Calculated properties

Within DFT (LDA), GeSb2Se4 in R-3m is found to have a formation energy of -0.06 eV/atom.

Within DFT-PBEsol, Hf1 O5 W1 in Pmc2_1, no. 26 (at the lattice parameters of TiWO5) is found to have an electron effective mass of 0.99 m_e.

Co1 Ru1 Si4 in P4/mmm, no. 123 (at a pressure of 16 GPa) was studied in DFT-PBE, where its change in volume equals -7.431 %.

Cd2 S3 Se2 Zn3 in R3m, no. 160 (uniaxial strain ε = +3% along [0001]) was studied in DFT-PBEsol, where its calculated band gap equals 0.99 eV.

When Si (Fd-3m) is measured, the volume is 20.02 Å³/atom (300 K, diffraction). 4H-Si in P63/mmc was studied in DFT-PBEsol, where its volume equals 20.3 Å³/atom.

Be3 Co1 Cs1 F9 in P-6c2, no. 188 was studied in PBE+U, where its volume equals 14.6 Å³/atom.

Hg6 S2 Se1 Te3 in P31m, no. 157 (biaxial ε∥ = -0.75%, (10-10) plane) was studied in Stillinger-Weber (force field), where its volume equals 29.4 Å³/atom.

Within DFT-PBE, As2 Au1 Ga1 Zn1 in P2/m, no. 10 is found to have a formation energy of 0.05 eV/atom.

Within PET-OMat-S+D3(BJ) (machine-learned potential), Hf2 S6 Zr1 in C2/m, no. 12 (biaxial ε∥ = -3%, (001) plane) is found to have an energy relative to the unstrained cell of 13.82 meV/atom and a mean in-plane stress, positive in tension of -3.652 GPa.

Au1 Cl4 Ga1 in C2/m, no. 12 (at a pressure of 0.5 GPa) was studied in PBE+D3(BJ), where its longest distance from Cl to its first shell of neighbours equals 2.434 Å and its change in volume equals -3.016 %.

Ca1 O6 Sr1 Zr2 in Cmmm, no. 65 (at the lattice parameters of BaCaZr2O6) was studied in r2SCAN+rVV10, where its hole mass (harmonic mean over directions) equals 1.291 m_e.

Within DFT-r2SCAN, Cd1 Hg3 O6 Zn2 in P3m1, no. 156 (at a pressure of 3 GPa) is found to have a volume of 14.8 Å³/atom.

Within SCAN, Mg4GeSiO8 in F-43m is found to have a hole mass (harmonic mean over directions) of 2.109 m_e.

Ti4Pt3NiGe4 in R3m (-1.5% biaxial strain in the (0001) plane) was studied in mBJ (remark: doubtful), where its electron effective mass equals 2.41 m_e.

When SiO2 (amorphous) is measured, the electron mass is 0.5 m_e (film, tunnelling effective mass, thermally grown thin oxide, Fowler-Nordheim tunnelling). Within DFT-PBEsol, SiO2 in P6322 (+1.2% biaxial strain in the (0001) plane) is found to have an electron effective mass of 0.57 m_e.

Within HSEsol, O2 Sn1 Zn1 in R-3m, no. 166 (at a pressure of 12 GPa) is found to have a calculated band gap of 0.00 eV.

Experiment gives B2 Co3 Hf1 (P6/mmm) a = 4.84, c = 3.036 Å (diffraction). B2 Co3 Hf1 in P6/mmm, no. 191 was studied in DFT-PBE, where its lattice constant a equals 4.808 Å, its lattice constant c equals 3.061 Å, its density equals 10.21 g/cm³ and its mean distance to the nearest neighbour equals 2.184 Å.

GaY2BSb4 in Pm was studied in DFT-PBEsol, where its volume equals 26.2 Å³/atom.

Within PET-OMAD-S (machine-learned potential), Ga1 Li1 Te2 in R-3m, no. 166 is found to have a bulk modulus of 37 GPa.

Nb1 W7 in P2/m, no. 10 was studied in GFN1-xTB (tight binding), where its volume equals 16.8 Å³/atom.

Mo1 Nb1 O5 in Amm2, no. 38 was studied in DFT-PBE, where its magnetic moment equals 0.09 μB/atom.

As measured, Ni (Fm-3m) has a bulk modulus of 190 GPa (fcc). Within DFT-PBE, Ni is found to have a bulk modulus of 201 GPa.

Ge2 Hf1 O8 Si1 in C222, no. 21 was studied in DFT-PBE, where its electron effective mass equals 0.44 m_e.

In the lab, GaP0.5As0.5 (alloy, F-43m) shows a band gap of 2.05 eV. As1 Ga2 P1 in Ima2, no. 46 was studied in DFT-PBEsol, where its calculated band gap equals 1.00 eV.